Simulation summary

compound, symmetry, method, remark, cell volume per atom [Å3/atom], measured
orthorhombic ordered Ge0.5Si0.5O2, C2221, DFT-LDA, -, 13.2, -
hexagonal Zr6MnTe2, P-62m, r2SCAN meta-GGA, doubtful, 21.6, -
CaAgP, P-62m, AM05, -, 19.1, volume 19.93 Å³/atom (diffraction)
tetragonal PdAu, P4/nmm, DFT (PBE), -, 16.6, -
KFe2As2, I4/mmm, PET-OMat-S (machine-learned potential), -, 20.0, -
monoclinic hafnium silicate, P21, DFT (PBEsol), -, 20.8, HfSiO4 (I41/amd): volume 10.73 Å³/atom (diffraction)
monoclinic Cs2Ge2I3Br3, Cm, PET-OMat-S+D3(BJ) (machine-learned potential), -, 39.6, -
cubic CsRbCd2Br6, Fm-3m, DFT (PBEsol), -, 32.8, -